First-principles data

FeH₂O₅P (space group C2/c, #15)
functional: r2SCAN+rVV10
remark: not the ground state
theoretical largest energy gap near the Fermi level: 1.172 eV
theoretical energy gap between occupied and unoccupied states: 1.172 eV

sillimanite (Al2SiO5) (space group Pnma), Bi substituting for Al (4-fold site), 1 in 16
functional: DFT (r2SCAN)
remark: doubtful: the cell isn't fully relaxed
theoretical largest energy gap near the Fermi level: 4.130 eV
theoretical energy gap between occupied and unoccupied states: 4.130 eV
expt.: undoped Al2SiO5 (Pnma): band gap 9.1 eV (single crystal, XPS valence edge plus core-level electron energy loss onset)

O₇Ta₂Th (space group P-1, #2), V(O)× (site 7 of 7), cell size N_atoms = 40
functional: r2SCAN+D3(BJ)-ATM
theoretical largest energy gap near the Fermi level: 2.166 eV
theoretical energy gap between occupied and unoccupied states: 1.325 eV

3R-CuO₂Sc, Ga(Sc), substituted fraction x = 1/7
functional: hybrid DFT (HSE06)
remark: doubtful: the k-points may have missed a band edge, or a crossing of bands
theoretical largest energy gap near the Fermi level: 3.685 eV
theoretical energy gap between occupied and unoccupied states: 3.685 eV
expt.: undoped CuO2Sc (3-layer polytype, R-3m): optical gap 3.88 eV (powder, UV-vis absorption spectra)

CuK₄RbSb₂ (space group R-3m, #166), Oᵢ×, cell size N_atoms = 32
functional: hybrid DFT (HSE06)
theoretical largest energy gap near the Fermi level: 1.400 eV
theoretical energy gap between occupied and unoccupied states: 1.400 eV

MgO₆V₂ (space group C2/m, #12), As(O) (2-fold site), substituted fraction x = 1/36
functional: hybrid DFT (HSE06)
remark: doubtful: this method may have relaxed the cell to another structure than the given one
theoretical largest energy gap near the Fermi level: 1.502 eV
theoretical energy gap between occupied and unoccupied states: 1.502 eV

La₂O₆W (space group P2₁/c, #14)
functional: hybrid DFT (HSE06)
theoretical largest energy gap near the Fermi level: 4.813 eV
theoretical energy gap between occupied and unoccupied states: 4.813 eV

HfSnTe4 (space group Cmc21), neutral Sn vacancy, 36-atom cell
functional: HSE06+D3(BJ)
theoretical largest energy gap near the Fermi level: 0.615 eV
theoretical energy gap between occupied and unoccupied states: 0.000 eV

GeS₂ (space group I-42d, #122), Ir(Ge), substituted fraction x = 1/10
functional: DD-RSH-CAM
remark: doubtful: the run may have ended in a false, metastable or unconverged electronic or spin state
theoretical largest energy gap near the Fermi level: 0.843 eV
theoretical energy gap between occupied and unoccupied states: 0.000 eV
expt.: undoped GeS2 (phase not stated): band gap 3.4 eV

Cd₅Te₆Zn (space group R3, #146)
functional: hybrid DFT (HSE06)
theoretical largest energy gap near the Fermi level: 1.614 eV
theoretical energy gap between occupied and unoccupied states: 1.614 eV

hexagonal GeSb₄Te₇ (space group P-3m1, #164), Si(Sb) (site 1 of 2), substituted fraction x = 1/16
functional: hybrid DFT (HSE06)
theoretical largest energy gap near the Fermi level: 0.390 eV
theoretical energy gap between occupied and unoccupied states: 0.000 eV
expt.: GeSb4Te7 (amorphous): optical gap 0.5 eV (film, optical transmission)

AlAs₂In₂P (space group P3m1, #156), Si(As) (site 3 of 4), substituted fraction x = 1/16
functional: hybrid DFT (HSE06)
remark: doubtful
theoretical largest energy gap near the Fermi level: 0.854 eV

F₁₄Sr₄Zn₃ (space group P-62m, #189)
functional: GAM
theoretical largest energy gap near the Fermi level: 5.526 eV
theoretical energy gap between occupied and unoccupied states: 5.526 eV

Ge₂SSe₇Sn₂ (space group Pm, #6)
functional: r2SCANh
theoretical largest energy gap near the Fermi level: 0.802 eV
theoretical energy gap between occupied and unoccupied states: 0.802 eV

Al₂HgPo₄ (space group I-4, #82), V(Hg)×, cell size N_atoms = 35
functional: DFT-LDA
theoretical largest energy gap near the Fermi level: 0.449 eV
theoretical energy gap between occupied and unoccupied states: 0.000 eV

Ag3CuIn4Te8 (space group P-4), Sb substituting for Te (next to 1 Ag, 1 Cu and 2 In), 1 in 16
functional: hybrid DFT (HSE06)
theoretical largest energy gap near the Fermi level: 0.688 eV
theoretical energy gap between occupied and unoccupied states: 0.000 eV